Calculated properties

rhombohedral CoNi3Ag4 (R3m) | EAM (force field) | GH 40.95 GPa | E_VRH 111.0 GPa | elastic stiffness c11 193.4 GPa | elastic stiffness c12 98.55 GPa | elastic stiffness c13 89.35 GPa | elastic stiffness c33 215.3 GPa
rhombohedral MgLu2HfO6 (R3) | DFT-PBEsol | effective mass of electrons 0.42 mₑ
monoclinic BaAg2IrF8 (P2/m) | optPBE-vdW (remark: doubtful: it includes the strain energy of another functional's geometry) | E_f -2.06 eV per atom
orthorhombic Mn3AlB4 (Pmmm), -2% biaxial strain in the (001) plane | DFT-PBEsol | electronic DOS in a window of about ±0.2 eV centered on the Fermi energy 0.426 states/eV per atom | spin polarization P close to the Fermi level 6.82 % | maximum site-projected spin moment 1.549 Bohr magnetons | magnetocrystalline anisotropy energy (positive for an easy axis) 0.017 meV/atom | magneto-crystalline anisotropy energy (MAE) per volume (positive values favour an easy axis) 0.335 MJ/m³ | element-resolved orbital moment for the most magnetic element -0.004 Bohr magnetons
tetragonal Y2Co5P2 (P4/mmm) | DFT (LDA) | total magnetic moment per atom 0.04 μ_B/atom
tetragonal Ti3MnFe2 (P4/mmm) | AM05 (remark: doubtful) | electronic DOS in a window of about ±0.2 eV centered on the Fermi energy 0.602 states/eV per atom | maximum site-projected spin moment 0.446 Bohr magnetons
monoclinic C2H6Hg (P21/c), at 1 GPa | rVV10 | calculated lowest direct band-gap energy E_dir 3.714 eV
CrPt2Cu (P4/mmm) | PBEsol+SOC | total magnetic moment per atom 0.00 μ_B/atom
rhombohedral Sn2HfGeO6 (R3) | rev-vdW-DF2 | mean atomic volume 16.2 Å3/atom
monoclinic Ca4Ni4Cd (C2/m), on the lattice of Ca4Ni4Ga | hybrid DFT (HSE06) | electronic DOS in a window of about ±0.2 eV centered on the Fermi energy 0.356 states/eV per atom
orthorhombic ordered GeSe0.5Te0.5 (Pmn21) | rev-vdW-DF2 | mean atomic volume 25.9 Å3/atom
monoclinic Mn3Pd7 (C2/m), spins ferromagnetic | DFT (LDA) (remark: doubtful: it includes the strain energy of another functional's geometry) | E_f -0.08 eV per atom
monoclinic ScRhCoSi2 (C2) | DFT (r2SCAN) | mean atomic volume 14.5 Å3/atom
altaite (lead(II) telluride) | hybrid DFT (HSE06) | mean atomic volume 34.6 Å3/atom; vs experiment: volume 33.36 Å³/atom (120 K, diffraction)
orthorhombic Hf2TiSiO8 (Cmm2) | SevenNet-0 (machine-learned potential) | mean atomic volume 11.0 Å3/atom
cubic Ti6Ga2Se (Fm-3m) | MACE-MPA-0 (machine-learned potential) | wavenumber of the lowest-lying optical phonon at the Brillouin zone centre (negative if imaginary) -38.21 1/cm
trigonal Pb2NiF6 (P-3m1) | WC | effective mass of electrons 1.83 mₑ
Ti4InSiC2 (P-6m2) | r2SCAN+SOC | E_f -0.86 eV per atom
tetragonal Sc2ZrPd (P4/mmm) | DFT (r2SCAN) | electronic DOS in a window of about ±0.2 eV centered on the Fermi energy 1.064 states/eV per atom | ⟨vF⟩ 3.093 10⁵ m/s | GH 39.42 GPa | E_VRH 102.9 GPa | elastic stiffness c11 156.3 GPa | elastic stiffness c12 58.58 GPa
cubic UB12 (uranium dodecaboride) (Fm-3m) | DFT-PBEsol | E_f -0.27 eV per atom; vs experiment: formation enthalpy -103.5 kcal/mol (298 K)
orthorhombic HfMoTa2Si4 (Pmmm) | DFT-PBEsol | E_f -0.29 eV per atom
MgHg3STe3 (Pmm2) | PET-OMAD-S (machine-learned potential) | E_f -0.36 eV per atom
tetragonal ordered ScHf0.5Zr1.5Zn3 (I4mm), -1% biaxial strain in the (001) plane | DFT (r2SCAN) | electronic DOS in a window of about ±0.4 eV centered on the Fermi energy 0.663 states/eV per atom | elastic strain energy 0.670 meV/atom | direction-averaged in-plane stress σip (positive for tension) -0.727 GPa
Cs2HI (P4/mbm), -0.5% biaxial strain in the (001) plane | DFT (LDA) | calculated band-gap energy 2.04 eV